Formula & Space group & Case & Theory & Remark & Result & experiment \\
\hline
Cs10Mo6N15 & R-3c, No. 167 & - & HSE06 & - & calculated electronic band gap 0.00 eV & - \\
DyHCl2 & P21/m, No. 11 & - & HSE06 & 4f levels left out & calculated electronic band gap 4.34 eV & - \\
Fe6Si2B & P-62m, No. 189 & - & r2SCAN & - & reflectivity at 58.4 nm (TDDFT) 23.6 %; reflectivity at 30.4 nm (TDDFT) 0.72 %; attenuation length at a wavelength of 58.4 nm from time-dependent DFT 8.3 nm; attenuation length at a wavelength of 30.4 nm from time-dependent DFT 24.5 nm & - \\
Sc4RhAl3 & Im-3m & spin-orbit: if heavy & r²SCAN with the coupling to phonons & - & Sommerfeld coefficient γ (r2SCAN, SOC-corrected where applicable) 4.28 mJ/(mol K²) & - \\
In2SnTe & I-42d & gap: own, wavelength: 365, period: 100, width: 30, height: 150 & r²SCAN+rVV10, with independent particles & - & film n at 365 nm 3.32; extinction coefficient κ of the film at a wavelength of 365 nm 2.21 & - \\
PbSc3N2 & P63/mmc & (10-10) surface & r2SCAN & - & work function Φ 3.03 eV & - \\
Ti2VO5 & C2/c, No. 15 & gap: HSE06, wavelength: 193, period: 100, width: 30, height: 300 & Meep, on r²SCAN+U with the gap of HSE06 & a lower bound & WGP ER (λ = 193 nm) 59.1 dB & - \\
TmCuTe2 (10-12) & P3m1, No. 156 & - & r2SCAN & - & E_surf 0.35 J/m2 & - \\
LaZnPO & P4/nmm, No. 129 & - & Boltzmann equation in r²SCAN & - & coherence fraction κC/(κP + κC) at 300 K from r2SCAN BTE calculations 1.68 %; max-to-min anisotropy ratio of the phonon thermal conductivity at 300 K from r²SCAN BTE calculations 2.69; minimum over directions of the lattice thermal conductivity κl at 300 K from r2SCAN Boltzmann transport 3.73 W/(m K); average phonon linewidth-to-frequency ratio at 300 K from the Boltzmann transport equation with r2SCAN 2.05 %; average lattice thermal conductivity at 300 K (r2SCAN) 7.9 W/(m K) & - \\
TmPt7Sb2 & I4/mmm, No. 139 & - & r2SCAN & - & G-modulus 63 GPa; Young's modulus 170 GPa & - \\
Ge2TeS & Pm, No. 6 & - & r²SCAN+rVV10 & - & G-modulus 14 GPa; Young's modulus 35 GPa & - \\
indium(II) telluride (1 1 1) & Pm-3m, No. 221 & - & r²SCAN+rVV10 & - & work function Φ 4.92 eV & - \\
CuCd2GaTe4 & I-42m, No. 121 & - & a fit to the RPA's screening (on r²SCAN's bands) & - & inverse screening length 1.15 Å⁻¹ & - \\
ZrPdSb & Pnma, No. 62 & - & Meep, on r²SCAN & - & WGP ER (λ = 365 nm) 29.0 dB; TM transmittance of the wire-grid polarizer at 365 nm 65 % & - \\
Fe13Co2 & C2/m & - & r2SCAN & - & volume 11.5 Å^3/atom & - \\
α-strontium metatantalate & - & - & HSE06 & - & calculated electronic band gap 4.82 eV & band gap = 4.4 eV (powder, diffuse-reflection absorption spectroscopy) \\